According to PBE+D3, Ba3Bi2TeO9 (P-3c1) has a calculated band gap of 2.17 eV.
According to r2SCAN, ilmenite (ferrous titanate) has a calculated band gap of 0.10 eV.
At the HSE06+D3 level, LiBa4Ga5Se12 (P-421c) shows a calculated band gap of 3.04 eV.
As measured, CdIn2Te4 (I-4) has a band gap of 1.27 eV (optical absorption). At the revTPSS level, defect chalcopyrite cadmium indium telluride shows a calculated band gap of 1.04 eV.
Measurements on SiB6 (Pnnm) find a band gap of 0.5 eV (approximate). At the PBE0 level, cubic silicon hexaboride shows a calculated band gap of 1.11 eV.
According to LC-ωPBE, RbPSe6 (Pca21) (at the r2SCAN+rVV10 geometry) has a calculated band gap of 7.33 eV.
Measurements on GaSb (F-43m) find a band gap of 0.7 eV (cubic, 300 K). At the B3LYP level, gallium antimonide (GaSb) (at the r2SCAN+rVV10 geometry) shows a calculated band gap of 0.91 eV.
In the lab, ZnSb2O6 (P42/mnm) shows a band gap of 3.31 eV (single crystal, 295 K, UV-vis absorption edge). At the B3LYP level, ZnSb2O6 (P42/mnm) shows a calculated band gap of 2.74 eV.